First-principles data

orthorhombic CuTlS (Pnma, no. 62) by r2SCAN+rVV10 → bulk modulus 54 GPa
CaMoO7W (P1) by DFT-r2SCAN → bulk modulus 68 GPa
NaPt3Cd4 (P4/mmm) by DFT-r2SCAN → bulk modulus 108 GPa
tetragonal Al$_{5}$Ni$_{2}$Hf (I4/mmm, no. 139) by DFT-r2SCAN → bulk modulus 135 GPa
rhombohedral ScLuAs$_{2}$ (R$\bar{3}$m, no. 166) by DFT-r2SCAN → bulk modulus 89 GPa
orthorhombic GaSc (Cmcm, no. 63) by DFT-PBE → bulk modulus 76 GPa
tetragonal Sr$_{3}$Ge$_{2}$O$_{7}$ (I4/mmm, no. 139), non-spin-polarized by DFT-r2SCAN → bulk modulus 152 GPa
cubic Mg$_{3}$Tb$_{3}$La$_{2}$ (Pn$\bar{3}$m, no. 224) by DFT-PBE → bulk modulus 37 GPa
K2Ca(CO3)2 (R-3m) by r2SCAN+rVV10 → bulk modulus 58 GPa [experiment: bulk modulus = 46.9 GPa (single crystal, 295 K, single-crystal and powder synchrotron XRD in a diamond anvil cell)]
LaMoN2H (P4/mmm) by DFT-r2SCAN → bulk modulus 203 GPa
hexagonal BeRe$_{3}$V$_{3}$Si$_{2}$ (P$\bar{6}$2m, no. 189) by DFT-r2SCAN → bulk modulus 264 GPa
tetragonal LiRbS (P4/nmm, no. 129) by DFT-PBE → bulk modulus 24 GPa
triclinic InTl$_{6}$As$_{3}$ (P$\bar{1}$, no. 2), non-spin-polarized by r2SCAN+rVV10 → bulk modulus 29 GPa
cubic NiGdSb by DFT-r2SCAN → bulk modulus 95 GPa
hexagonal PbHgBa (P6$_{3}$mc, no. 186) by DFT-r2SCAN → bulk modulus 27 GPa
orthorhombic RhNbGe (Pnma, no. 62) by DFT-r2SCAN → bulk modulus 221 GPa